Calculated properties

* Sc₂GeC (space group #194): MACE-MPA-0 (machine-learned potential) incompressibility 96 GPa
* PbCoFe₂ (space group #216): PET-OMat-S (machine-learned potential) VRH shear modulus G 44.97 GPa, modulus of elasticity (Hill average) 119.4 GPa, elastic stiffness c11 146.2 GPa, elastic stiffness c12 100.3 GPa, elastic stiffness c44 70.43 GPa, polycrystalline Poisson's ratio ν (Hill average) 0.328
* TaCs₂OBr₅ (space group #107): LDA directional harmonic mean hole mass ⟨1/mh*⟩⁻¹ 0.859 m_0
* La₂Na₂SeS₃ (space group #8): r²SCAN ΔEf -2.12 eV/atom
* CaRbCsH₄ (space group #107): PBEsol+D3(BJ) lowest Γ-point phonon frequency excluding acoustic modes (imaginary reported as negative) 57.56 cm^-1, average high-frequency dielectric constant 3.366, polarization-averaged long-wavelength refractive index 1.835, optical anisotropy Δn (ne − no) -0.013
* NiCoZr₂ (space group #11), P = 8 GPa: EAM (force field) (remark: doubtful: it relaxed to a cell whose proportions differ from the given one's by over 8%; without LO-TO splitting) ω_max(Γ) 307 cm^-1
* GaAl₆P₄As₃ (space group #160): r²SCAN+D3(BJ)-ATM directional harmonic mean hole mass ⟨1/mh*⟩⁻¹ 0.322 m_0
* InSb3SSe5 (space group Cm): PET-OMAD-S+D3(BJ) (machine-learned potential) ΔEf -0.34 eV/atom
* CsPbBr3 (space group I4/mcm), +0.8% biaxial strain in the (110) plane: SCAN+rVV10 theoretical band gap 2.11 eV
* BiCoMgK₃O₆ (space group #5): PBEsol ΔEf -1.45 eV/atom
* W₃Ta₂Zr (space group #123), constrained to the ZrTa₂Nb₃ lattice: revTPSS mean density of states in a window of roughly ±0.2 eV centred on EF 1.050 states/eV per atom
* SnAu₄Ag (space group #216): PET-OMat-S (machine-learned potential) largest normal-mode wavenumber at the simulation cell's Brillouin-zone center 203.4 cm^-1
* SrCO₃ (space group #160), uniaxially strained by +1.5% along [0001], zero transverse strain: SCAN theoretical minimum vertical band gap 5.239 eV
* orthorhombic tridymite (SiO₂) (space group #20): PBEsol volume 15.3 Å3/atom; vs experiment: volume = 15.08 Å³/atom (diffraction)
* SnPb₂STe₂ (space group #156), P = 6 GPa: HSE06 theoretical band gap 0.44 eV
* Sc₂MgO₄ (space group #227): GW (G₀W₀@r²SCAN) theoretical band gap 6.44 eV
* Pb₃SrO₄ (space group #107): rVV10 ΔEf -1.60 eV/atom
* Y₆P₃TeSe₂ (space group #12): PET-MAD-S 1.6 (machine-learned potential) volume 24.5 Å3/atom
* Al3PAsSb (space group C2221): PBEsol+D3(BJ) theoretical minimum vertical band gap 1.141 eV
* PdMoNbTa (space group #216): PBEsol Debye temperature from elastic constants 285.9 K
* HgLi₂Br₂I₂ (space group #1): r²SCAN lowest Γ-point phonon frequency excluding acoustic modes (imaginary reported as negative) 31.94 cm^-1
* AlInSe₂Te (space group #8), (001)-plane biaxial strain: +1.6%: r²SCAN+D3(BJ) volume 26.6 Å3/atom
* AgK₂I₂Br (space group #71), constrained to the K₂NaI₂Br lattice: HSE12 theoretical minimum vertical band gap 3.735 eV
* GaRb₂H₅ (space group #107): HISS theoretical minimum vertical band gap 2.823 eV, directional harmonic mean hole mass ⟨1/mh*⟩⁻¹ 1.042 m_0